Computed values

LaRuIrB2 [I-4m2] by r2SCAN -> volume 15.8 Å3/atom
AuSbO4 [C2/c] by PBEsol -> volume 16.5 Å3/atom
cubic AlAgPdHf [F-43m, No. 216] by r2SCAN -> volume 16.9 Å3/atom
Ba2ScBiO6 [R-3], -2% biaxial strain in the (0001) plane by SevenNet-0 (machine-learned potential) -> volume 14.9 Å3/atom
HfV5W2 [I4/mmm] by HSE06 -> volume 14.7 Å3/atom
orthorhombic NiNb [Pmma, No. 51] by LDA -> volume 13.5 Å3/atom
monoclinic Mg2Si2GeO8 [C2, No. 5] by PBEsol -> volume 9.5 Å3/atom
tetragonal ZnY5 [P4/mmm, No. 123] by r²SCAN+rVV10 -> volume 29.5 Å3/atom
cubic LiPd7 [Fm-3m, No. 225] by PET-MAD-S 1.6 (machine-learned potential) -> volume 14.7 Å3/atom
trigonal InZrHfN [P-3m1, No. 164] by r2SCAN -> volume 17.1 Å3/atom
trigonal ordered Cd0.75Hg0.25S0.25Te0.75 [P3m1, No. 156], uniaxial strain ε = -1.5% along [11-20] by r²SCAN+D4+SOC -> volume 32.1 Å3/atom
tungstenite (tungsten disulfide) [P63/mmc, No. 194], +1.5% (0001) biaxial strain by vdW-DF -> volume 20.2 Å3/atom; vs experiment: unstrained WS2 (P63/mmc): volume 17.68 Å³/atom (diffraction)
cubic BAs [F-43m], +2% uniaxial strain along [001] by WC -> volume 13.8 Å3/atom; vs experiment: unstrained BAs (F-43m): volume 13.63 Å³/atom (diffraction)
tetragonal SnPt2Rh [P4/mmm, No. 123], uniaxial strain ε = -2.4% along [110] by PET-OMat-S (machine-learned potential) -> volume 16.1 Å3/atom
monoclinic ordered Ca2Mg0.5Zn0.5O3 [C2/m, No. 12] by PBEsol+D3 -> volume 11.9 Å3/atom
cubic AgFr2AsCl6 [Fm-3m, No. 225], -1.2% (001) biaxial strain by r2SCAN -> volume 28.7 Å3/atom
orthorhombic IST [Immm, No. 71] by r²SCAN+SOC -> volume 29.4 Å3/atom
monoclinic W2VTa [P2/m, No. 10] by PBEsol -> volume 15.4 Å3/atom
tetragonal Al2AuNb [P4/mmm, No. 123], -2% (100) biaxial strain by rMS-RPBEl -> volume 15.8 Å3/atom
rhombohedral Ni3Co [R-3m, No. 166], +1.6% (0001) biaxial strain by r²SCAN+rVV10 -> volume 10.7 Å3/atom
tetragonal Ni2ZrSi2 [I4/mmm, No. 139], P = 10 GPa by PBEsol -> volume 12.8 Å3/atom; vs experiment: Ni2ZrSi2 (I4/mmm) at ambient pressure: volume 13.61 Å³/atom (diffraction)
hexagonal AlTaZrC [P-6m2, No. 187] by PBEsol -> volume 15.4 Å3/atom
monoclinic LuYLi6As4 [C2/m, No. 12], +2% (100) biaxial strain by PBEsol -> volume 17.2 Å3/atom
trigonal Ti2WS5Te [P3m1, No. 156] by r²SCAN+D3(BJ) -> volume 19.6 Å3/atom